Q: What does DFT (PBE) give for ScGaO3 (Cm) (in the unit cell of InGaO3)?
A: The calculated band-gap energy is 2.56 eV.

Task: estimate the DFT-LDA result for ZnHgSTe (Pmm2).
Answer: calculated band-gap energy 0.00 eV

Q: What does DFT (PBEsol) give for Mg3P2 (Pn-3m)?
A: The calculated band-gap energy is 0.98 eV.
Experiment gives Mg3P2 (Ia-3) a band gap of 1.6 eV (approximate value).

Q: What does r2SCAN meta-GGA give for CsTlBr3 (Pm-3m) (on the lattice of CsTlCl3)?
A: The calculated band-gap energy is 0.00 eV.

Q: What does DFT (PBEsol) give for ordered Ga0.4Al0.6As (I-4m2)?
A: The calculated band-gap energy is 0.91 eV.

Task: estimate the DFT-LDA result for ThOSe (P4/nmm) (in the unit cell of ThOTe).
Answer: calculated band-gap energy 0.98 eV
When unstrained ThOSe (P4/nmm) is measured, the band gap is 1.65 eV (single crystal, single-crystal optical absorption).

Q: What does MS2 give for Sc3NiSi3 (C2/m)?
A: The calculated band-gap energy is 0.00 eV.

Task: estimate the rev-vdW-DF2 result for Si2SeCTe5 (P3m1) (at p = 4 GPa).
Answer: calculated band-gap energy 0.00 eV

Task: estimate the HSE06 hybrid DFT result for In3BN4 (Pm).
Answer: calculated band-gap energy 1.16 eV

Q: What does PBE0 give for AlB2N2P (P-6m2)?
A: The calculated band-gap energy is 0.97 eV.

Q: What does GLLB-SC give for zinc blende CdTe (F-43m)?
A: The calculated band-gap energy is 1.33 eV.
As measured, it has a band gap of 1.43 eV (zincblende, 298 K).

Task: estimate the DFT (PBE) result for Sr2ScTaO6 (P4/mmm) (shear strain of +5.4% between the [110] and [001] directions).
Answer: calculated band-gap energy 1.49 eV